DFT results

[G0W0+BSE] CH₃SiNO (space group Pnma, #62), under 2 GPa: binding energy E_bind of the lowest momentum-direct exciton = 2.143 eV, lowest bright exciton energy = 7.008 eV, real part of the complex refractive index at 589 nm with excitonic effects = 1.670
[HSEsol] ReTaTe₄ (space group Pmma, #51): calculated band gap Eg = 0.79 eV
[r2SCAN+D3(BJ)] C₁₀H₁₈ (space group P2₁/c, #14), under 0.5 GPa (remark: doubtful): direction-averaged hole mass mh (harmonic mean) = 2.296 m_e
[TASK] GaInS₃ (space group P6₁, #169): calculated direct gap Eg,dir = 3.615 eV [expt.: band gap 2.73 eV (imaging spectroscopic ellipsometry)]
[HSE06] WHfAg₂O₆ (space group Fm3̄m, #225): calculated direct gap Eg,dir = 3.087 eV, direction-averaged hole mass mh (harmonic mean) = 1.583 m_e
[HSE06] YPo (space group P6₃/mmc, #194): compression modulus = 57 GPa
[r2SCAN+D3(BJ)-ATM] ZnRuCa₂O₆ (space group I4/m, #87): total magnetic moment per atom = 0.20 μB/atom
[r2SCAN] LaYSn2Sb2O12 (space group P31m), +0.75% biaxial strain in the (0001) plane (remark: doubtful): direction-averaged hole mass mh (harmonic mean) = 2.924 m_e